Simulation summary

TiTa2NbMo4 in R-3m, neutral Nb vacancy, 32-atom cell by PBEsol -> density of electronic states g(E) within roughly 0.4 eV on either side of the Fermi level 0.948 states/eV per atom
Ni-Au compound NiAu, (001) surface slab, about 14 Å thick, with copper in place of the outermost gold by optB86b-vdW -> work function φ 4.55 eV
Ta-Mo compound TaMo15 in Pm-3m, neutral Ta-on-Mo antisite defect (Ta(Mo)) (site 1 of 4), 32-site supercell, μ_Ta at the Ta-rich limit by PET-MAD-S 1.6 (machine-learned potential) -> E_f -0.51 eV
TaSn4S7Se3 in P3m1, Sn-site In (In(Sn)) (site 3 of 4), 1-in-12 replacement by HSE06+D3(BJ) -> density of electronic states g(E) within roughly 0.4 eV on either side of the Fermi level 0.159 states/eV per atom
Y3Rh2AgIn3 in P31m, neutral In vacancy, 27-atom cell by r2SCAN -> density of electronic states g(E) within roughly 0.4 eV on either side of the Fermi level 0.572 states/eV per atom
MgCd3Se4 in P-43m, As substituting for Se, 1 in 16 by HSE06 -> substitution energy E_sub 2.85 eV
GaO in Immm, (010) surface, 9.9 Å film by r2SCAN+rVV10 -> VBM depth below vacuum 5.56 eV
hafnium tungsten molybdenum silicide (HfWMo2Si8) in Cmmm, neutral Si vacancy (V(Si)) (next to 2 Hf, 1 Mo, 9 Si and 2 W), periodic cell with 24 atoms by r2SCAN (remark: doubtful: a label or description may not fit the structure that was computed) -> density of electronic states g(E) within roughly 0.4 eV on either side of the Fermi level 0.347 states/eV per atom
rubidium palladium fluoride (Rb2PdF5) in P4/mmm by TM -> density of electronic states g(E) within roughly 0.4 eV on either side of the Fermi level 0.076 states/eV per atom
Ag-Al compound AgAl6 in I4/mmm by HSE06 -> calculated VBM–CBM gap 0.00 eV
lithium scandium niobium oxide (LiSc2NbO6) in R3, neutral Nb vacancy (V(Nb)), periodic cell with 40 atoms by B3PW91 -> calculated largest Eg near the Fermi energy 2.526 eV, calculated HOMO-LUMO energy gap ΔEHL 1.946 eV, cell spin magnetic moment 5 Bohr magnetons, largest local spin magnetic moment μ_spin 0.704 Bohr magnetons
InGaAsP in P1 by HSE06 -> crystal density 4.733 g/cm³, average nearest-neighbour interatomic distance 2.447 Å, a 7.031 Å, cell parameter along the b axis 7.036 Å, c 12.36 Å, avg. distance from P to its 4 NNs 2.476 Å
PtAu2Cu3 in C2/m by r2SCAN -> a 3.990 Å, cell parameter along the b axis 11.98 Å, c 7.090 Å
Mg-Zr-In compound MgZr9In2 in P4/mmm, neutral N interstitial (N(i)), 24-atom cell, chemical potentials of the pure elements by AM05 (remark: doubtful: it includes the strain energy of another functional's geometry) -> E_f -3.39 eV
Mg-La-Zn-In compound MgLaZnIn2 in I-4m2, In-site Si (Si(In)), 1-in-10 replacement by PBEsol -> substitution energy E_sub -0.23 eV
germanium disulfide (GeS2) in Fdd2, (010) face, 20.7 Å thick film by HSE06 -> average nearest-neighbour interatomic distance 2.225 Å, slab thickness between the outermost nuclei 19.32 Å, minimum distance between any two atoms 2.203 Å
titanium tungsten silicide (Ti2WSi2) in P4/mbm, (101) face, 10.6 Å thick film by PET-MAD-S 1.6 (machine-learned potential) -> surface energy σ 2.76 J/m2
hafnium tin platinum selenide (HfSn2PtSe8), ultrathin sheet by r2SCAN -> VBM depth below vacuum 6.00 eV
K2BeO2 in P21/c, Cl substituting for O (next to 1 Be), 1 in 16 by HSE06 -> calculated largest Eg near the Fermi energy 3.834 eV, calculated HOMO-LUMO energy gap ΔEHL 0.000 eV
strontium zirconium ruthenium oxide (Sr3Zr2RuO9) in P4/mmm, neutral interstitial Ru (Ru(i)), periodic cell with 30 atoms by PBEsol -> density of electronic states g(E) within roughly 0.4 eV on either side of the Fermi level 0.313 states/eV per atom, spin polarization near EF -35.98 %, cell spin magnetic moment 4.038 Bohr magnetons, largest local spin magnetic moment μ_spin 1.010 Bohr magnetons
yttrium manganese selenide (Y2MnSe4) in I41/amd by HSE06 -> calculated largest Eg near the Fermi energy 1.653 eV, calculated HOMO-LUMO energy gap ΔEHL 1.653 eV, largest local spin magnetic moment μ_spin 4.518 Bohr magnetons
Ca-Pd-Zn compound Ca3PdZn8 in C2/m, Ca-site Cd (Cd(Ca)) (16-fold site), 1-in-9 replacement by r2SCAN -> substitution energy E_sub 0.48 eV
Ca-Mg-Au-Ga compound Ca2Mg3Au2Ga in Cm by HSE06 -> density of electronic states g(E) within roughly 0.4 eV on either side of the Fermi level 0.402 states/eV per atom
lanthanum manganese rhodium antimonide (La2MnRh3Sb4) in C222, Rh-site Pd (Pd(Rh)) (5-fold site), 1-in-9 replacement by r2SCAN -> density of electronic states g(E) within roughly 0.4 eV on either side of the Fermi level 0.445 states/eV per atom, spin polarization near EF -0.79 %, cell spin magnetic moment 12.04 Bohr magnetons, largest local spin magnetic moment μ_spin 4.062 Bohr magnetons
ScGeSe3 in Cmc21 by rVV10 -> cell volume per atom 24.8 Å³/atom
Hf-Mo-In compound Hf2MoIn in P4/mmm by r2SCAN -> cell volume per atom 19.9 Å³/atom
K-Ga compound KGa in Pnma by MACE-MPA-0 (machine-learned potential) -> cell volume per atom 37.1 Å³/atom
barium scandium tungsten oxide (Ba3Sc2WO9) in P-3m1, neutral Sc vacancy (V(Sc)), periodic cell with 30 atoms by r2SCAN+rVV10 -> cell spin magnetic moment 3 Bohr magnetons, largest local spin magnetic moment μ_spin 0.737 Bohr magnetons
Ba-Pd-Sn compound BaPdSn3 in I4mm, (100) face, 9.8 Å thick film by r2SCAN (remark: doubtful) -> density of electronic states g(E) within roughly 0.2 eV on either side of the Fermi level 0.412 states/eV per atom
Ir-Co compound IrCo7 in Fm-3m, neutral Co vacancy (V(Co)) (next to 12 Co), 32-site supercell, μ_Ir at the Ir-rich limit by r2SCAN -> E_f 1.58 eV
Ga3P2As in Pmn21, neutral Ga vacancy (next to 3 As and 1 P), 24-atom cell, from the pure elements by r2SCAN -> E_f 3.96 eV
rock-salt vanadium nitride by SevenNet-l3i5 (machine-learned potential) -> G_VRH 40.35 GPa, E_Hill 116.2 GPa, C11 544.8 GPa, C12 216.5 GPa, C44 6.77 GPa, Poisson's ratio (Hill) 0.441 [measured: shear modulus 159 GPa (isotropic average), Young's modulus 357 GPa (NaCl type); VN (Fm-3m): C11 533 GPa (film, line-focus acoustic microscopy), C44 133 GPa (film, line-focus acoustic microscopy), Poisson's ratio 0.256 (film, VRH average of measured elastic constants); VN (cubic, Fm-3m): C12 121 GPa (epitaxial single-crystal film on MgO(001), 1.2 um thick, SAW velocity directional variation)]